Simulation summary

With PBE+D4, we obtain for AgZn3 in P-6m2, #187 (biaxially strained by +2.4% in the (0001) plane) (remark: doubtful) a density of states within about 0.2 eV of the Fermi level of 0.230 states/eV per atom, a mean Fermi velocity of 11.39 10⁵ m/s and an energy relative to the unstrained cell of 7.683 meV/atom. With rVV10, we obtain for Li4Fe4As3Bi in P4mm, #99 (spin-unpolarized) a density of states within about 0.4 eV of the Fermi level of 0.673 states/eV per atom. With DFT-PBEsol, we obtain for Nb4CN3 in Amm2, #38 (chemically ordered, P-6m2) (remark: doubtful: it includes the strain energy of another functional's geometry) an energy relative to the Cmm2 order of -0.936 meV/atom. Calculations on RuCoSi2 in P21, #4 (-4.5% (001) biaxial strain, out-of-plane dimension fixed) with DFT-r2SCAN yield a density of states within about 0.2 eV of the Fermi level of 0.632 states/eV per atom. With DFT-PBEsol, we obtain for ordered In0.5Ga0.5AlO3 in Cm, #8 (+2.25% shear deformation between [001] and [010]) a theoretical smallest direct gap of 2.188 eV. With TPSS, we obtain for CoNi2Si6 in P-3m1, #164 a theoretical band gap of 0.00 eV. With PET-MAD-S 1.6 (machine-learned potential), we obtain for LuGaAl2S6 in R3, #146 a lowest optical phonon at the zone centre (negative if imaginary) of 91.22 cm⁻¹. Calculations on ordered Hf0.5Ti0.5N in C2/m, #12 (biaxially strained by +0.8% in the (001) plane) with DFT-PBE yield a volume of 10.9 Å³ per atom. With DFT-r2SCAN, we obtain for WMo2 in C2/m, #12 (+1.8% shear deformation between [010] and [001]) a density of states within about 0.2 eV of the Fermi level of 0.490 states/eV per atom, an energy relative to the unstrained cell of 2.460 meV/atom and a shear stress of 2.770 GPa. Calculations on CeO2 in I41/amd, #141 with PET-OMat-S (machine-learned potential) yield an energy relative to the fluorite structure of 124.8 meV/atom. Calculations on ordered CuCl0.5Br0.5 in P3m1, #156 (biaxially strained by -0.8% in the (0001) plane) with GFN1-xTB (tight binding) yield a hole mass (harmonic mean over directions) of 3.792 m_e, an energy relative to the unstrained cell of 0.637 meV/atom and a mean in-plane stress, positive in tension of -0.565 GPa. With PET-MAD-S 1.6 (machine-learned potential), we obtain for AlB3N4 in P3m1, #156 (biaxially strained by -2% in the (11-20) plane) a volume of 6.8 Å³ per atom. Calculations on ordered Ba0.75Ca0.25Br2 in Pm-3m, #221 with DFT (LDA) yield a mean electronic relative permittivity of 3.409, a long-wavelength refractive index (mean over directions) of 1.846 and a birefringence (extraordinary less ordinary index) of 0.000. With CHGNet 0.3.0 (machine-learned potential), we obtain for ZnFeNiO4 in Imma, #74 a bulk modulus of 97 GPa. With PBE+D2, we obtain for Al4N3As in Amm2, #38 (remark: doubtful: it includes the strain energy of another functional's geometry) a formation energy of -0.89 eV per atom. Calculations on CaBaZr2O6 in P4/mmm with SevenNet-l3i5 (machine-learned potential) yield a formation energy of -3.15 eV per atom. Calculations on ordered YTa0.5Nb0.5O4 in P2, #3 with DFT-r2SCAN yield a volume of 12.3 Å³ per atom. In experiments on Si (Fd-3m), the volume is 20.02 Å³/atom (300 K, diffraction). Calculations on R8 Si in R-3, #148 with DFT-PBE yield a volume of 18.3 Å³ per atom. With DFT-PBE, we obtain for BaAl2PbO6 in R32, #155 (remark: doubtful) a mean distance from the Pb site to its 3 nearest neighbours of 2.214 Å. With DFT-PBEsol, we obtain for IrCo2NiAl4 in Pmmm, #47 (biaxially strained by -0.75% in the (001) plane) a volume of 12.0 Å³ per atom. With MACE-MPA-0 (machine-learned potential), we obtain for YHf2TaO8 in I-4, #82 a lowest optical phonon at the zone centre (negative if imaginary) of 82.52 cm⁻¹. With DFT-PBEsol, we obtain for HfCrN2 in P4/mmm (on the lattice of TiCrN2) a mean distance to the nearest neighbour of 2.066 Å and a mean distance from the Hf site to its 6 nearest neighbours of 2.075 Å. As measured, unstrained PbTe (Fm-3m) has a volume of 33.60 Å³/atom (diffraction). With GFN1-xTB (tight binding), we obtain for rock-salt PbTe in Fm-3m, #225 (-1.5% strain applied along the [111] axis) a volume of 30.1 Å³ per atom. With DFT-r2SCAN, we obtain for InAlO3 in I4/mcm, #140 (remark: doubtful) a hole mass (harmonic mean over directions) of 2.193 m_e. With DFT (LDA), we obtain for Al4P2AsSb in Pmm2 (-2% uniaxial strain along [010]) a volume of 22.3 Å³ per atom. Calculations on ordered Sn0.5Si0.5O2 in C2221, #20 with PBE+D3(BJ) yield an electron effective mass of 0.53 electron masses. Calculations on LaZn2 in Imma, #74 (biaxially strained by +1.6% in the (001) plane) with PET-OMAD-S (machine-learned potential) (remark: doubtful: it relaxed to a cell whose proportions differ from the given one's by over 8%) yield an energy relative to the unstrained cell of 3.457 meV/atom and a mean in-plane stress, positive in tension of 1.669 GPa. With LAK, we obtain for LiAlSn2O6 in Pmm2, #25 (remark: doubtful: it includes the strain energy of another functional's geometry) a formation energy of -2.04 eV per atom. Calculations on CuIn2 in Immm with DFT (LDA) (remark: doubtful: it relaxed to a cell whose proportions differ from the given one's by over 8%) yield a volume of 19.1 Å³ per atom. Calculations on ordered Hf0.25Zr0.375Ti0.375N in P2/m, #10 (biaxially strained by -1.5% in the (001) plane) with vdW-DF-cx yield a volume of 10.7 Å³ per atom. With rSCAN, we obtain for Ti2Se3Te in P-3m1 (remark: doubtful: it includes the strain energy of another functional's geometry) a formation energy of -1.13 eV per atom. With DFT-PBE, we obtain for BeMg2O3 in Imm2, #44 a formation energy of -2.58 eV per atom.